Calculated properties

When the tantalum cobalt silicide TaCoSi (Cmcm, no. 63) is calculated with MACE-MPA-0 (machine-learned potential), the arithmetic mean of the Voigt and Reuss shear moduli is 118.2 GPa, the Young's modulus (Voigt–Reuss–Hill average) is 301.4 GPa, the Poisson's ratio (Voigt–Reuss–Hill average) is 0.275, the aggregate compressional wave velocity VP is 5.847 km s⁻¹, the shear sound speed (polycrystalline) is 3.256 km s⁻¹ and the Debye temperature ΘD from the average sound velocity is 455.5 K.
When intermetallic PtAu₃ (C2/m, no. 12) is calculated with RPA@r2SCAN, the ΔHf is 0.0 eV per atom.
When L12 ZrPt₃ ((001)-plane biaxial strain: -0.75%) is calculated with HSE06, the calculated bandgap energy is 0.0 eV.
We ran SevenNet-l3i5 (machine-learned potential) on L12 FePd₃ (Pm3̄m, no. 221) ((110)-plane biaxial strain: +4.5%) and found that its strain energy is 56.55 meV atom⁻¹ and its average in-plane normal stress (+ tensile, − compressive) is 13.52 GPa.
When In₂B₂NSb₃ (P3m1, no. 156) is calculated with LDA, the DOS near EF (about ±0.2 eV) is 0.195 states/eV per atom.
We ran TM on intermetallic TiAl₂ (P6₂22, no. 180) and found that its DOS near EF (about ±0.2 eV) is 1.289 states/eV per atom.
We ran PBE0 on InAl3Sb4 (P3m1) (+2% biaxial strain in the (11-20) plane) and found that its calculated direct band gap is 1.776 eV, its strain energy is 8.416 meV atom⁻¹ and its average in-plane normal stress (+ tensile, − compressive) is 2.162 GPa.
We ran r²SCAN on BeCN₂ (I4̄m2, no. 119) ((001)-plane biaxial strain: +4.5%) and found that its volume per atom is 10 A^3/atom.
When intermetallic TaMoPt₂ (Cmmm, no. 65) is calculated with PET-OMAD-S (machine-learned potential), the softest optical mode frequency at q = 0 (negative if unstable) is 78.40 cm^-1.
When Fe6ZnGe (P4/mmm) is calculated with LDA, the DOS near EF (about ±0.2 eV) is 0.919 states/eV per atom, the spin polarization near EF is 3.47 % and the maximum site-projected spin moment is 2.168 μB.
We ran rVV10+U on the copper gallium tin oxide CuGaSn₂O₆ (R3, no. 146) and found that its volume per atom is 12 A^3/atom.
When the strontium indium oxide Sr₃In₂O₆ (I4/mmm, no. 139) is calculated with r²SCAN, the ΔHf is -2.5 eV per atom.
When the tantalum niobium hafnium nitride TaNb₂HfN₄ (Pmm2, no. 25) is calculated with PBEsol, the Debye temperature ΘD from the average sound velocity is 634.6 K.
When VReS3Se (P3m1) is calculated with vdW-DF2 (remark: doubtful: a missing or small moment may come from starting with too little spin, or none), the ΔHf is -0.6 eV per atom.
When intermetallic CoAgSn₄ (P4/mmm, no. 123) is calculated with r²SCAN, the calculated bandgap energy is 0.0 eV.
When the potassium lithium zinc selenide KLiZnSe₂ (I4̄m2, no. 119) is calculated with PET-OMAD-S (machine-learned potential), the bulk modulus K is 28 GPa.
We ran BEEF-vdW on the scandium aluminum nitride Sc₄Al₃N₇ (R3m, no. 160) and found that its ΔHf is -1.5 eV per atom.
When the indium gallium aluminum nitride InGaAl₂N₄ (R3̄m, no. 166) is calculated with mBJ, the calculated bandgap energy is 3.4 eV.
When intermetallic NbRuIrCo (Pmmm, no. 47) (P = 4.5 GPa) is calculated with HISS (remark: without LO-TO splitting), the top zone-centre optical mode is 252 cm^-1.
When CaMg2Cu2 (I4/mmm) is calculated with PBEsol, the ΔHf is -0.1 eV per atom.
When the rhodium gallium bromide RhGaBr₆ (C2, no. 5) is calculated with PBEsol+DMFT, the maximum dynamically screened moment of a d shell in the paramagnetic state is 0.000 μB and the largest unscreened (instantaneous) d-shell local moment is 1.135 μB.
We ran LDA on intermetallic Ag₃AuIn₈ (Pm3̄m, no. 221) and found that its bulk modulus K is 70 GPa.
We ran PBEsol on fluorite-type PtAl₂ (Fm3̄m, no. 225) and found that its volume per atom is 17 A^3/atom. In the lab, it shows a volume of 17.20 Å³/atom (diffraction).
We ran PET-OMAD-S (machine-learned potential) on Mg3Zn4S5Se2 (R3m) and found that its C44 is 16.21 GPa, its Poisson's ratio (Voigt–Reuss–Hill average) is 0.340, its aggregate compressional wave velocity VP is 5.039 km s⁻¹, its shear sound speed (polycrystalline) is 2.480 km s⁻¹ and its Debye temperature ΘD from the average sound velocity is 298.3 K.